First-principles data

CsMn2P2 (I4/mmm), biaxial ε_∥ = +0.8%, (001) plane by LDA -> atomic volume 20 Å3/atom [experiment: unstrained CsMn2P2 (I4/mmm): volume = 23.87 Å³/atom (diffraction)]
LaCrGe3 (P63/mmc), biaxial ε_∥ = -2%, (0001) plane by PBEsol -> atomic volume 18 Å3/atom [experiment: unstrained LaCrGe3 (P63/mmc): volume = 19.20 Å³/atom (295 K, diffraction)]
LaPd5 (P6/mmm) by PBEsol -> atomic volume 18 Å3/atom [experiment: volume = 17.97 Å³/atom (diffraction)]
Si2CGe (P-4m2), biaxial ε_∥ = +1%, (001) plane by r²SCAN -> atomic volume 15 Å3/atom
NbO2 (I41/a), ε_[001] = -1.6%, uniaxial by PET-OMat-S (machine-learned potential) -> atomic volume 12 Å3/atom
SiO2 (Cc) by r²SCAN -> atomic volume 15 Å3/atom [experiment: volume = 14.74 Å³/atom (diffraction)]
ordered Sn0.25Si0.25Ge0.5 (R3m), biaxial ε_∥ = -2%, (0001) plane by PBEsol -> atomic volume 24 Å3/atom
ordered NiGe0.125Si0.875 (Pm) by PBEsol -> atomic volume 12 Å3/atom
CaMgPt3O8 (R3m) by MACE-MPA-0 (machine-learned potential) -> atomic volume 13 Å3/atom
La3Sn4 (Cmcm) by PBE -> atomic volume 31 Å3/atom
PdAu3 (I4/mmm), ε_[001] = +1.5%, uniaxial by r²SCAN -> atomic volume 17 Å3/atom
orthorhombic perovskite KNbO3, starting from the Amm2 structure by RPBE -> atomic volume 14 Å3/atom [experiment: volume = 12.94 Å³/atom (diffraction)]
Ag2ZnSnTe4 (Ama2) by SevenNet-0 (machine-learned potential) -> atomic volume 34 Å3/atom
MnFe2CoB2 (Cm) by PBE -> atomic volume 9 Å3/atom
ZnHg2STe2 (P3m1) by Stillinger-Weber (force field) -> atomic volume 29 Å3/atom
LaRu3Si2 (P6/mmm), pressure: 4 GPa by CHGNet 0.3.0 (machine-learned potential) -> atomic volume 17 Å3/atom [experiment: LaRu3Si2 (P63/m) at ambient pressure: volume = 16.55 Å³/atom (diffraction)]
LiBi8InTe14 (P2/m), -3% uniaxial strain along [010] by PET-OMat-S+D3(BJ) (machine-learned potential) -> atomic volume 32 Å3/atom
ordered PbHg0.5Zn0.5S2 (Cm) by MACE-MPA-0 (machine-learned potential) -> atomic volume 27 Å3/atom
ordered Hf0.5Zr0.5SSe (P-3m1) by MACE-MPA-0+D3(BJ) (machine-learned potential) -> atomic volume 23 Å3/atom
ordered SrZr0.5Ti0.5O3 (Pmm2) by SevenNet-0+D3(BJ) (machine-learned potential) -> atomic volume 14 Å3/atom
γ-InSe (R3m) by CHGNet 0.3.0+D3(BJ) (machine-learned potential) -> atomic volume 29 Å3/atom
ordered Zr0.5Ti0.5VN2 (P2/m) by LDA (remark: doubtful) -> atomic volume 9 Å3/atom
NbPtSi (F-43m) by PBEsol -> atomic volume 18 Å3/atom [experiment: NbPtSi (Pnma): volume = 15.00 Å³/atom (diffraction)]
AlB3N4 (Pmm2) by PBE+D3(BJ) -> atomic volume 10 Å3/atom